Computed values

crystal	symmetry	case	method	result	observed
HgTeSe2	C2/m	freestanding sheet, 3L	HSEsol	calculated Eg 1.2 eV	-
AlS (aluminum monosulfide)	Pnnm	-	GGA-PBEsol	D_calc 2.171 g/cm³; average distance from each atom to its closest neighbor 2.298 Å; a 5.380 Å; b 9.328 Å; c 3.599 Å; average nearest-neighbor distance around Al (CN = 4) 2.376 Å	-
α-molybdenum diboride (11-20)	-	t_film = 7.5 Å	GGA-PBEsol	workfunction 5.3 eV	-
BaSr2S3	Immm	-	r2SCAN meta-GGA	a 4.355 Å; b 6.194 Å; c 13.11 Å	-
V2CrCo	P4/mmm	neutral Cr vacancy, cell size N_atoms = 32	GGA-PBEsol	DOS near EF (about ±0.4 eV) 1.046 states/eV per atom; spin polarization near EF 14.42 %; total spin moment per cell 6.156 Bohr magnetons; max. atomic spin moment ms 0.841 Bohr magnetons	-
Ta2WCo9	P-3m1	-	PET-OMat-S (machine-learned potential)	modulus of rigidity (Hill average) 127.2 GPa; polycrystalline Young's modulus (Hill) 322.2 GPa; elastic stiffness c11 428.0 GPa; elastic stiffness c12 145.9 GPa; elastic stiffness c13 117.5 GPa; elastic stiffness c33 453.2 GPa	-
KAsF6 (potassium hexafluoroarsenate)	R-3m	(11-20) surface, t_film = 15.0 Å	HSE06 hybrid DFT	electron affinity χ 3.1 eV	-
Hf2AgPdCu2	I4/mmm	-	GGA-PBEsol	bulk modulus 157 GPa	-
Ti2Sn	P63/mmc	Sb substituting for Sn, 25% Sb	r2SCAN meta-GGA	DOS near EF (about ±0.4 eV) 0.908 states/eV per atom	-
geikielite (magnesium titanate)	R-3	Hf-on-Ti substitution, with 7.14% hafnium	HSE06 hybrid DFT	a 5.063 Å; c 13.89 Å; doped-site bond distance d_avg, averaged over the 6 nearest neighbours 2.073 Å; lattice volume change on a per-atom basis 0.943 %	-
NiSi2 (nickel disilicide)	Fm-3m	Re-on-Si substitution, 1/32 substitution	r2SCAN meta-GGA	DOS near EF (about ±0.4 eV) 0.303 states/eV per atom	-
Cu6Ru6NbIr3	P3m1	-	GGA-PBEsol	formation energy from the elements 0.1 eV per atom	-
GaSe	C2/m	-	HSE06+D3(BJ)	calculated Eg 2.2 eV	GaSe (P-6m2): band gap = 2.0 eV (300 K)
Sr2CaI6	-	neutral Sr vacancy in a sheet, 45-atom cell	HSE06 hybrid DFT	vertical height h between the lowest and highest atoms 3.847 Å; mean outward relaxation of the nearest neighbours around the defect -0.292 Å; largest atomic shift in the host crystal 0.929 Å	-
Ba3CaSn2O9	P-3m1	neutral Ba vacancy (site 2 of 2), cell size N_atoms = 30	GGA-PBEsol	DOS near EF (about ±0.4 eV) 0.984 states/eV per atom	-
ScZrF6	Fm-3m	Nb substituting for Zr, 1 in 4	r2SCAN meta-GGA	energy of substitution 3.3 eV	-
Sr4Bi2Sb	I-42d	neutral Bi vacancy, 28-atom cell	r2SCAN meta-GGA	DOS near EF (about ±0.4 eV) 0.441 states/eV per atom	-
BaCaCdSb2	Cmc2_1	-	PET-OMat-S (machine-learned potential)	modulus of rigidity (Hill average) 20.45 GPa; polycrystalline Young's modulus (Hill) 50.90 GPa; Poisson's ratio (Voigt–Reuss–Hill average) 0.245; longitudinal sound velocity vl (polycrystalline) 3.405 km/s; aggregate shear-wave velocity VS 1.980 km/s; Debye temperature ΘD from the average sound velocity 202.0 K	-
trigonal GST-147	-	Cu-on-Sb substitution (site 2 of 2), 1/12 substitution	r2SCAN+rVV10	a 4.224 Å; c 24.12 Å; doped-site bond distance d_avg, averaged over the 6 nearest neighbours 3.206 Å; lattice volume change on a per-atom basis -1.889 %	-
BaTiO3 (BTO)	C222_1	Ca-on-Ba substitution (site 1 of 2), 1/6 substitution	GGA-PBEsol	energy of substitution 0.6 eV	-
K2MnH6	Fm-3m	-	r2SCAN meta-GGA	cell volume per atom 15 Å³/atom	-
CsRbLa2O4	P-6m2	Sr-on-La substitution, 1/8 substitution	GGA-PBEsol	energy of substitution 3.6 eV	-
Ga5Al2N5P2	P1	neutral Al vacancy (4-fold site), cell size N_atoms = 28	HSEsol	calculated max. energy gap near EF 0.244 eV; calculated HOMO-LUMO energy gap ΔEHL 0.000 eV	-
CrCuAl	P4/nmm	Ga-on-Al substitution, 1/8 substitution	PET-OMAD-S (machine-learned potential)	energy of substitution 0.3 eV	-